Fe7Pd in Im-3m, No. 229
functional: r2SCAN meta-GGA
remark: without LO-TO splitting
highest Γ-point phonon frequency: 307 cm^-1

Ba2GaTaO6 in P4/mmm
functional: PET-OMAD-S (machine-learned potential)
remark: without LO-TO splitting
highest Γ-point phonon frequency: 691 cm^-1

ZrPd3Au2 in Cmmm, No. 65, +2% equibiaxial strain in (001)
functional: DFT (PBEsol)
remark: without LO-TO splitting
highest Γ-point phonon frequency: 193 cm^-1

ScB4N5 in I-4m2, No. 119
functional: SevenNet-l3i5 (machine-learned potential)
remark: without LO-TO splitting
highest Γ-point phonon frequency: 1095 cm^-1

CdZn2S2Se in C222, No. 21
functional: PET-MAD-S 1.6 (machine-learned potential)
remark: without LO-TO splitting
highest Γ-point phonon frequency: 319 cm^-1

Cu4AlGaS6 in Cm, No. 8, +2.4% equibiaxial strain in (001)
functional: PET-OMAD-S (machine-learned potential)
remark: without LO-TO splitting
highest Γ-point phonon frequency: 416 cm^-1

Mg2Zn3CdSe2Te4 in C2, No. 5
functional: r2SCAN meta-GGA
remark: without LO-TO splitting
highest Γ-point phonon frequency: 285 cm^-1

AlB2-type HfB2 in P6/mmm, No. 191, uniaxial [11-20] strain of +1.5%
functional: HSE06 hybrid DFT
remark: without LO-TO splitting
highest Γ-point phonon frequency: 827 cm^-1

Sn5Si7 in Cm, No. 8
functional: r2SCAN meta-GGA
remark: without LO-TO splitting
highest Γ-point phonon frequency: 474 cm^-1

Hf4RhZn in P4/mmm, No. 123, +2% equibiaxial strain in (001)
functional: DFT (PBEsol)
remark: without LO-TO splitting
highest Γ-point phonon frequency: 173 cm^-1

Cu2SnBr6 in R-3, No. 148, at a pressure of 4 GPa
functional: optB88-vdW
remark: without LO-TO splitting
highest Γ-point phonon frequency: 221 cm^-1

Mg2SiO4 in I-42d, No. 122, at a pressure of 6 GPa
functional: r2SCAN meta-GGA
remark: without LO-TO splitting
highest Γ-point phonon frequency: 982 cm^-1
lab value: Mg2SiO4 (spinel, Fd-3m) at ambient pressure: highest zone-centre phonon 837 cm⁻¹ (powder, micro-Raman)

CoAg5 in Cmmm, No. 65, with the lattice vectors of PtAg5
functional: DFT (PBEsol)
remark: without LO-TO splitting
highest Γ-point phonon frequency: 176 cm^-1

H in I4/mmm, No. 139, at a pressure of 3 GPa
functional: HSE06+D3
remark: without LO-TO splitting
highest Γ-point phonon frequency: 4363 cm^-1
lab value: H2 (P63/mmc) at ambient pressure: highest zone-centre phonon 4150 cm⁻¹ (coherent Raman spectroscopy of the Q1(0) vibron)

Rb2GaScO4 in P2/m
functional: r2SCAN meta-GGA
remark: without LO-TO splitting
highest Γ-point phonon frequency: 554 cm^-1

Ba3S2Te in P-3m1, No. 164
functional: DFT (PBEsol)
remark: without LO-TO splitting
highest Γ-point phonon frequency: 218 cm^-1